DFT results

Compound, Symmetry, System, Functional, Remark, Result, experimental value
alpha-Bi₂SeO₅, "Aem2, orthorhombic", -1.5% equibiaxial strain in (100), r2SCAN+D4, -, hole effective mass (harmonic mean over directions) 1.803 mₑ, -
indium monotelluride (InTe), "P6₃/mmc, hexagonal", -, DFT (LDA), -, formation energy -0.17 eV atom⁻¹, InTe (I4/mcm): formation enthalpy -17.2 kcal/mol (298 K)
Rh₅B₄ (rhodium boride), "P6₃/mmc, hexagonal", +2.4% equibiaxial strain in (101̄0), DFT (r2SCAN), doubtful, density of states N(E) averaged over approximately EF ± 0.4 eV 0.327 states/eV per atom, -
Na3Cu3P2, Pmmm, -, DFT (PBEsol), -, V/N 21.8 Å^3/atom, -
CdMgHg₂STe₃, "Aem2, orthorhombic", -, PET-OMat-S (machine-learned potential), -, V/N 33.3 Å^3/atom, -
Li₂La intermetallic, "Fd3̄m, cubic", -, WC, -, incompressibility 21 GPa, -
HfTiSi₂ (hafnium titanium silicide), "P2₁/m, monoclinic", -1% axial strain in the [010] direction, DFT (LDA), -, density of states N(E) averaged over approximately EF ± 0.2 eV 0.278 states/eV per atom; E(ε) − E(0) 1.139 meV/atom; stress along the uniaxial loading direction (positive for tension) -2.092 GPa, -
kagome LuMn₆Sn₆, "P6/mmm, hexagonal", spins antiparallel between neighbouring (0001) planes, DFT (PBEsol), -, density of states N(E) averaged over approximately EF ± 0.4 eV 0.718 states/eV per atom; largest local spin magnetic moment μ_spin 2.495 μ_B, "LuMn6Sn6 (P6/mmm): ordered moment 2.15 μB (for Mn, roughly, at 2 K, by neutron diffraction)"
CuGaW₂O₈ (copper gallium tungsten oxide), "P2, monoclinic", -3% equibiaxial strain in (001), DFT (PBE), -, cell length a 4.528 Å; lattice parameter b 5.556 Å; cell length c 5.118 Å; crystal density 8.111 g/cc; mean nearest-neighbour distance 1.891 Å; distance from oxygen to the closest atom in its first coordination shell 1.819 Å, -
TaVC₂ (tantalum vanadium carbide), "P4/mmm, tetragonal", -, DFT (r2SCAN), -, incompressibility 323 GPa, -
TiS2, P-3m1, "+2.4% biaxial strain in the (0001) plane, other dimensions held", PBE+D3(BJ), -, lowest ω_opt(Γ) (< 0 if imaginary) 136.2 cm^-1, -
WMoO₆ (tungsten molybdenum oxide), "P4mm, tetragonal", -0.8% equibiaxial strain in (001), PET-OMat-S (machine-learned potential), without LO-TO splitting, highest-frequency Γ mode without LO–TO splitting 994 cm^-1, -
MoNiSi4, R-3m, at 2 GPa, DFT (PBEsol), -, V/N 14.1 Å^3/atom, -
NaMgP, P63mc, "+2.25% biaxial strain in the (0001) plane, other dimensions held", DFT (LDA), -, mean nearest-neighbour distance 2.641 Å; distance from magnesium to the closest atom in its first coordination shell 2.529 Å; maximum first-shell bond length around magnesium 2.529 Å, -
AlGaPAs, "Pmc2₁, orthorhombic", under 1.5 GPa, DFT (PBEsol), without LO-TO splitting, highest-frequency Γ mode without LO–TO splitting 441 cm^-1, -
Au₃Cu intermetallic, "Pm3̄m, cubic", +1% axial strain in the [001] direction, WC, -, mean Fermi speed 8.248 10⁵ m/s, -
θ-Al₂Cu, -, under 6 GPa, DFT (LDA), -, V/N 13.4 Å^3/atom, Al2Cu (I4/mcm) at ambient pressure: volume 14.96 Å³/atom (diffraction)
AlBN₂, "P3m1, trigonal", -1.2% equibiaxial strain in (0001), PW91, doubtful: it includes the strain energy of another functional's geometry, E(ε) − E(0) 4.106 meV/atom, -
In₄B₄As₃Sb₅, "Pmm2, orthorhombic", -1.5% axial strain in the [100] direction, DFT (PBEsol), -, V/N 23.3 Å^3/atom, -
TaNbC2, Imma, -, MACE-MPA-0 (machine-learned potential), -, formation energy -0.59 eV atom⁻¹, -
MgFeSn₂H₆ (magnesium iron tin hydride), "Amm2, orthorhombic", -, rev-vdW-DF2, -, formation energy 0.28 eV atom⁻¹, -
ZrTi3O8, P-4m2, +1.2% biaxial strain in the (001) plane, DFT (PBE), -, cell length a 3.907 Å; cell length c 9.839 Å; crystal density 4.011 g/cc; mean nearest-neighbour distance 1.983 Å; distance from zirconium to the closest atom in its first coordination shell 2.040 Å; maximum first-shell bond length around zirconium 2.195 Å, -
rutile iron(II) fluoride, -, same cell size and shape as MnF₂, DFT (PBEsol), -, net spin moment 0.00 μB/atom, "FeF2 (amorphous): saturation moment per atom 1.3 μB (film, approximate; saturated at high field, below 21 K, magnetization)"
NbNiSi₄ (niobium nickel silicide), "R3̄m, rhombohedral", -, DFT (PBE), doubtful: it includes the strain energy of another functional's geometry, formation energy -0.24 eV atom⁻¹, -
AuNi, P4/mmm, -, EAM (force field), doubtful: it relaxed to a cell whose proportions differ from the given one's by over 8%, V/N 14.0 Å^3/atom, -
In₄PO₄I, "C2/m, monoclinic", +2% axial strain in the [100] direction, DFT (PBEsol), -, density of states N(E) averaged over approximately EF ± 0.2 eV 0.337 states/eV per atom; E(ε) − E(0) 1.468 meV/atom; stress along the uniaxial loading direction (positive for tension) 1.236 GPa, -
CrSi₄NbN₆, "P3̄m1, trigonal", -, DFT (LDA), -, net spin moment 0.27 μB/atom, -
In₂SeS, "P6̄m2, hexagonal", -, PBE+D4, -, formation energy -0.53 eV atom⁻¹, -
KBaZrNbO₆, "F4̄3m, cubic", -, DFT (PBEsol), -, cell length a 8.182 Å; crystal density 5.537 g/cc; mean nearest-neighbour distance 2.184 Å; distance from barium to the closest atom in its first coordination shell 2.893 Å; maximum first-shell bond length around barium 2.893 Å, -
Ge₂InScTe₅, "P3̄m1, trigonal", -, rev-vdW-DF2, -, formation energy -0.44 eV atom⁻¹, -
hcp copper, "P6₃/mmc, hexagonal", -, DFT (r2SCAN), -, lowest ω_opt(Γ) (< 0 if imaginary) 109.0 cm^-1, -
In3Al4P3As4, R3m, at 1.5 GPa, DFT (PBEsol), -, hole effective mass (harmonic mean over directions) 0.243 mₑ, -